DFT results

According to r2SCAN meta-GGA, AuVOSe (Pmm2, no. 25) (remark: doubtful: it includes the strain energy of another functional's geometry) has a heat of formation of -0.77 eV/atom.
At the GFN1-xTB (tight binding) level, rock-salt PbSe (Fm-3m) shows an aggregate compressional wave velocity V_P of 4.197 km s⁻¹, a shear sound speed (polycrystalline) of 2.295 km s⁻¹ and an elastic-constant Debye temperature T_D of 257.2 K. Experimentally, PbSe (Fm-3m) has a longitudinal speed of sound of 3220 m/s, or 3.22 km/s (NaCl type), a transverse speed of sound of 1750 m/s (300 K, ultrasonic pulse-echo) and a Debye temperature of 153 K (rock salt, ceramic, calorimetric, low-temperature heat capacity).
According to SCAN, PtNiAl2 (P21) (-1.6% biaxial strain in the (010) plane) has a density of electronic states g(E) within roughly 0.2 eV on either side of the Fermi level of 0.187 states/eV per atom, a strain energy of 7.868 meV/atom and a direction-averaged in-plane stress σ_ip (positive for tension) of -6.146 GPa.
According to GLLB-SC, 6R-PbI2 (R-3m) has a m_e* of 0.40 mₑ.
At the PBE+D3(BJ) level, MgCdSe2 (R3m) shows a calculated lowest direct bandgap of 1.236 eV.
At the revPBE level, a two-dimensional structure of tin telluride shows an ionization energy of 4.15 eV.
At the r2SCAN meta-GGA level, NaCl-type silver chloride (+1.6% biaxial strain in the (111) plane) (remark: doubtful) shows a directional harmonic mean hole mass ⟨1/m_h*⟩⁻¹ of 0.702 mₑ.
At the PBE+D3(BJ) level, MgO (Fm-3m) (-0.8% uniaxial strain along [111]) shows a volume per atom of 9.4 A^3/atom. When unstrained MgO (Fm-3m) is measured, the volume is 9.35 Å³/atom (300 K, diffraction).
At the DFT (PBE) level, Cd2Mg3S4Te (R3m, no. 160) shows a crystallographic density D_x of 3.526 g/cm^3, an average nearest-neighbour interatomic distance of 2.530 Å, a unit cell dimension a of 4.193 Å, a unit-cell edge length c of 51.36 Å and an average Mg-site bond length (4 nearest neighbors) of 2.532 Å.
According to r2SCAN meta-GGA, R8 silicon (+1% uniaxial strain along [0001], other dimensions held) (remark: without LO-TO splitting) has a top zone-centre optical mode of 473 cm^-1. Experiment gives unstrained Si (Fd-3m) a highest zone-centre phonon of 520 cm⁻¹ (Raman scattering).
According to r2SCAN meta-GGA, Ti2NiZn (P4/mmm, no. 123) (on the lattice of Mn2NiZn) has a density of electronic states g(E) within roughly 0.2 eV on either side of the Fermi level of 1.025 states/eV per atom and an avg. Fermi velocity v_F of 2.434 10⁵ m/s.
At the r2SCAN meta-GGA level, ordered Hf0.5Zr0.5O2 (I4_1/a, no. 88) (+1% biaxial strain in the (001) plane) shows a volume per atom of 11.3 A^3/atom.
According to HSE06@PBE, cotunnite-type strontium hydride (Pnma, no. 62) has a calculated lowest direct bandgap of 4.965 eV.
At the DFT-LDA level, CdInS2Cl (P2/m, no. 10) shows a volume per atom of 22.6 A^3/atom.
According to LDA+U, SnVN2F2 (Pm, no. 6) has a maximum local spin moment of 1.058 Bohr magnetons.
According to DFT (PBEsol), Cd2Zn2S3Se (P3m1, no. 156) (remark: without LO-TO splitting) has a top zone-centre optical mode of 325 cm^-1.
According to DFT-LDA, CrMn5GaGe (Amm2, no. 38) (remark: doubtful) has a density of electronic states g(E) within roughly 0.2 eV on either side of the Fermi level of 1.223 states/eV per atom, a spin polarization near E_F of 34.55 % and a maximum local spin moment of 1.227 Bohr magnetons.
At the PET-OMat-S+D3(BJ) (machine-learned potential) level, TiSn3S7Se (P3m1, no. 156) shows a lowest zone-center optical phonon frequency (negative if imaginary) of 14.26 cm^-1.
At the PET-OMat-S (machine-learned potential) level, IrNi2AgAl4 (P4/mmm, no. 123) shows a G_Hill of 37.33 GPa, a Young's modulus (Voigt–Reuss–Hill average) of 103.6 GPa, an elastic stiffness constant C11 of 248.2 GPa, an elastic stiffness constant C12 of 73.58 GPa, an elastic stiffness constant C13 of 142.3 GPa and an elastic stiffness constant C33 of 167.4 GPa.
At the HSE06@PBE level, In2AlGaSSe3 (P3m1) (-0.8% uniaxial strain along [1-100]) shows a calculated E_g of 1.38 eV.
At the PBE+D3(BJ) level, K2CaH2Br2 (P4/mmm) shows a lowest zone-center optical phonon frequency (negative if imaginary) of 39.07 cm^-1.
At the WC level, NaTlO (P6_3mc, no. 186) (+1% biaxial strain in the (0001) plane) shows a directional harmonic mean hole mass ⟨1/m_h*⟩⁻¹ of 1.637 mₑ.
At the DFT (PBEsol) level, Ta5HfC3Si3 (Cm) (-2% biaxial strain in the (001) plane) shows a largest Si–ligand distance in the first coordination shell of 3.070 Å and a lattice strain Δd/d_0 of the (001) planes of 1.873 %.
According to DFT (PBEsol), a two-dimensional structure of As2SeTe2 has a lowest zone-center optical phonon frequency (negative if imaginary) of 53.82 cm^-1.
At the PET-OMAD-S+D3(BJ) (machine-learned potential) level, Co2GeSi (P21) (+3% biaxial strain in the (001) plane) shows a volume per atom of 11.3 A^3/atom.
At the PET-MAD-S 1.6 (machine-learned potential) level, ordered ZnSe0.5Te0.5 (R3m, no. 160) (-3% biaxial strain in the (0001) plane) shows a lowest zone-center optical phonon frequency (negative if imaginary) of 53.45 cm^-1.
According to r2SCAN meta-GGA, NiAs-type PtSb (started as P63/mmc) has a volume per atom of 20.9 A^3/atom. Experiment gives it a volume of 20.20 Å³/atom (diffraction).
At the DFT (PBE) level, sodium chloride shows a compression modulus of 24 GPa. When it is measured, the bulk modulus is 25.2 GPa (halite).
At the MACE-MPA-0 (machine-learned potential) level, Ag5PBr2 (R-3m, no. 166) shows an elastic stiffness constant C44 of 8.80 GPa.
At the r2SCAN meta-GGA level, ordered In0.5Al0.5Sb (P-4m2, no. 115) (at 8 GPa) shows a lowest zone-center optical phonon frequency (negative if imaginary) of 31.26 cm^-1.
According to DFT (PBE), Al3Ga4As7 (R3m, no. 160) has a directional harmonic mean hole mass ⟨1/m_h*⟩⁻¹ of 0.128 mₑ.
At the optB88-vdW level, Ta3CB2 (Amm2) shows a density of electronic states g(E) within roughly 0.4 eV on either side of the Fermi level of 0.410 states/eV per atom.